Simulation summary

According to BLYP, ordered Mg0.5Cd0.5S (space group P4/mmm, tetragonal) (at 12 GPa) has an atomic volume of 17.9 Å^3/atom. At the LDA level, 1T-PtSe2 (space group P-3m1, trigonal) (+2.25% biaxial strain in the (0001) plane) shows an atomic volume of 19.5 Å^3/atom. As measured, unstrained PtSe2 (P-3m1) has a volume of 20.18 Å³/atom (diffraction). At the HSE06 level, CdIn2SiO6 (space group R3, rhombohedral) (R3 order with 38% unlike pairs) shows an atomic volume of 11.1 Å^3/atom. At the PBEsol level, Sc2VAsO8 (space group Amm2, orthorhombic) shows an atomic volume of 12.9 Å^3/atom. According to PBEsol, BaSi2 (space group P4332) has an atomic volume of 24.9 Å^3/atom. As measured, BaSi2 (P-3m1) has a volume of 25.20 Å³/atom (diffraction). At the PET-MAD-S 1.6 (machine-learned potential) level, Mg2LaPt (space group Cmcm, orthorhombic) shows an atomic volume of 23.3 Å^3/atom. At the r2SCAN+D3(BJ) level, C14H16Cl2N2O6 (space group P-1, triclinic) shows an atomic volume of 9.4 Å^3/atom. Measurements on it find a volume of 9.91 Å³/atom (180 K, diffraction). At the MACE-MPA-0 (machine-learned potential) level, AgCdGaTe2Se (space group Cc) (+3% biaxial strain in the (100) plane) shows an atomic volume of 32.4 Å^3/atom. At the r2SCAN+D3(BJ)-ATM level, CuIn5 (space group P4/mmm, tetragonal) (-3% biaxial strain in the (100) plane) shows an atomic volume of 22.2 Å^3/atom. According to PET-MAD-S 1.6+D3(BJ) (machine-learned potential), C4H6N2O4 (space group P-1, triclinic) (at 2 GPa) has an atomic volume of 8.0 Å^3/atom. Experiment gives C4H6N2O4 (P-1) at ambient pressure a volume of 9.08 Å³/atom (150 K, diffraction). According to r2SCAN, BaCu4Se3 (space group Cmcm, orthorhombic) (+1.5% biaxial strain in the (100) plane) has an atomic volume of 20.4 Å^3/atom. At the MACE-MPA-0+D3(BJ) (machine-learned potential) level, TeAs2 (space group P-3m1) shows an atomic volume of 24.3 Å^3/atom.